Calculated properties

[DFT (PBEsol)] CaPd₅ (P6/mmm): calculated band gap = 0.00 eV
[GLLB-SC] ordered Zn₀.₅Cd₀.₅S₀.₅Se₀.₅ (Cm), +0.5% biaxial strain in the (001) plane: calculated band gap = 2.12 eV; vs experiment: Zn0.5Cd0.5S0.5Se0.5 (wurtzite, P63mc): band gap = 2.43 eV (film, 300 K, optical transmission)
[HSEsol+SOC] ZrVNb₂N₄ (Pmm2), on the lattice of ZrTaNb2N4: calculated band gap = 0.00 eV
[rev-vdW-DF2] Ca₂MgPAs (Cmc2₁): calculated band gap = 1.31 eV
[hybrid DFT (HSE06)] AlNiCu2 (Pmm2): calculated band gap = 0.00 eV
[hybrid DFT (HSE06)] wurtzite ZnO (P63mc), +0.8% biaxial strain in the (10-10) plane: calculated band gap = 2.29 eV; vs experiment: unstrained ZnO (wurtzite, P63mc): band gap = 3.4 eV (300 K)
[hybrid DFT (HSE06)] Y2In2S (R-3m): calculated band gap = 0.00 eV
[hybrid DFT (HSE06)] LaCu₂Au (P4/mmm), on the lattice of LaPd2Au: calculated band gap = 0.00 eV